compound  space group  system  experimental value  functional  cell volume per atom [A^3/atom]
NiAs-type TiSb  P63/mmc  -  volume = 22.91 Å³/atom (diffraction)  rSCAN  21.9
AlCdZn  P4mm, tetragonal  [110] axis strained uniaxially by -3%  -  PBE+D3(BJ)  18.0
TaNaS₃  R3m, rhombohedral  under 2 GPa pressure  -  MACE-MPA-0 (machine-learned potential)  22.4
α-quartz silica  -  -2% (0001) biaxial strain  unstrained SiO2 (P3221): volume = 12.56 Å³/atom (diffraction)  GGA-PBE  12.9
CuNaSe  P4/nmm, tetragonal  -  volume = 19.11 Å³/atom (diffraction)  LAK  19.0
hcp Ag  P63/mmc  -  volume = 17.81 Å³/atom (diffraction)  GGA-PBE  17.8
Ba2SrTi3O9  P-3m1  -2% uniaxial strain along [11-20]  -  rigid-ion Morse (force field)  12.5
In₂Sc₅N₇  Immm, orthorhombic  [100] axis strained uniaxially by -0.8%  -  GGA-PBEsol  11.5
Mg₃Se₂S  Imm2, orthorhombic  -  -  LDA  24.7
Cr₂NaKSe₄  C2/m, monoclinic  ↑↓↑↓ spin stacking of (100) planes  -  GGA-PBEsol  21.4
CdScInO4  R3m  -1.5% uniaxial strain along [0001]  -  GGA-PBE  14.1
ReMoS₂Te₂  Imm2, orthorhombic  -1.2% (001) biaxial strain  -  PET-OMAD-S (machine-learned potential)  21.1
demicheleite-(Cl) (bismuth sulfochloride)  -  -1.5% (001) biaxial strain  unstrained BiSCl (Pnma): volume = 25.79 Å³/atom (diffraction)  PET-OMat-S+D3(BJ) (machine-learned potential)  25.1
Ta2WMo2  Fmmm  -  -  GGA-PBEsol  16.2
Mo₃WS₄Se₄  P3m1, trigonal  -  -  PBE+D3(BJ)  18.5
zinc blende mercury sulfide  -  -  volume = 25.05 Å³/atom (diffraction)  GGA-PBE  27.1